r2SCAN predicts that lithium cyanate (LiOCN) [R3m] has an energy of formation of -1.07 eV per atom. r2SCAN gives MgPd₂Cu [I4/mmm] an energy of formation of -0.48 eV per atom. r2SCAN+rVV10 predicts that CeThO₄ [P4/mmm] has an energy of formation of -4.00 eV per atom. r2SCAN gives K₂ZnSiO₄ [I-4] an energy of formation of -2.34 eV per atom. r2SCAN gives Mg2Zr [P4/nmm] an energy of formation of -0.01 eV per atom. PBEsol predicts that Mg₂Ir₃Zn [P6₃/mmc] has an energy of formation of -0.19 eV per atom. PBEsol gives Zr₇N [R-3] an energy of formation of -0.45 eV per atom. optB86b-vdW predicts that cubic germanium monotelluride has an energy of formation of -0.09 eV per atom. In experiments on GeTe (R3m), the formation enthalpy is -0.257 eV per atom (at 298 K). HSE06 gives Na₂CuBN₂ [P-3m1] an energy of formation of -0.39 eV per atom. r2SCAN+rVV10 gives IO2F [P212121] an energy of formation of -0.75 eV per atom. r2SCAN+rVV10 predicts that SrIrN [P4/mmm] has an energy of formation of -0.74 eV per atom. HSE06 gives RaPb₂F₆ [Immm] an energy of formation of -2.89 eV per atom.